Calculated properties

With DFT (r2SCAN), we obtain for Ba4Ta2WO12 (R3m) a calculated minimum direct band gap of 3.37 eV and a calculated Eg^SOC of 3.27 eV.
With r2SCAN+rVV10, we obtain for K2CoSe2 (Ibam) a calculated minimum direct band gap of 1.56 eV.
Calculations on silver chromium diselenide (R3m) with DFT (r2SCAN) yield a calculated minimum direct band gap of 0.95 eV. When AgCrSe2 (R3m) is measured, the smallest direct gap is 0.84 eV (film, 100 nm, optical absorption edge).
Calculations on thallium tetrachloroaurate (C2/c) with r2SCAN+rVV10 yield a calculated minimum direct band gap of 1.66 eV and a calculated Eg^SOC of 1.67 eV.
Calculations on zirconium(IV) selenide (R-3m) with r2SCAN+rVV10 yield a calculated minimum direct band gap of 1.38 eV. Experiment gives ZrSe2 (P-3m1) a smallest direct gap of 1.61 eV.
Calculations on α-silver vanadium trioxide (C2/c) with DFT (r2SCAN) yield a calculated minimum direct band gap of 2.19 eV.
Calculations on SmCrS3 (Pnma) with DFT (r2SCAN) (remark: 4f levels left out) yield a calculated minimum direct band gap of 0.65 eV.
Calculations on aluminum orthovanadate (P6_3mc) with DFT (r2SCAN) yield a calculated minimum direct band gap of 3.77 eV.
Calculations on La2MgVO6 (R-3) with r2SCAN+U yield a calculated minimum direct band gap of 1.30 eV.
Calculations on hafnium diphosphate (Pa-3) with DFT (r2SCAN) yield a calculated minimum direct band gap of 6.09 eV and a calculated Eg^SOC of 5.96 eV.
With DFT (r2SCAN), we obtain for K2Al2Sb2O7 (P-3m1) a calculated minimum direct band gap of 4.05 eV and a calculated Eg^SOC of 3.84 eV.
With DFT (r2SCAN), we obtain for high-temperature La2WO6 a calculated minimum direct band gap of 3.31 eV and a calculated Eg^SOC of 3.27 eV.